First-principles data

crystal; space group; system; functional; calculated lowest direct bandgap [eV]; lab value
SnCsCl2Br; P4/mmm, #123; +1% isotropic strain within the (001) plane; WC; 0.552; unstrained SnCsCl2Br (alloy, Pm-3m): band gap = 2.42 eV (diffuse reflectance)
Zr2Hf3S3Se7; P3m1, #156; -; HSE06@PBE; 1.942; -
HfO2; Pca21, #29; -; PBE; 4.648; HfO2 (monoclinic, P21/c): smallest direct gap = 5.61 eV (powder, 300 K, diffuse reflectance)
SiO2; Ima2; at 8 GPa; HSE06@PBE; 7.854; SiO2 (P42/mnm) at ambient pressure: optical gap = 8.75 eV (single crystal, 290 K, optical absorption threshold)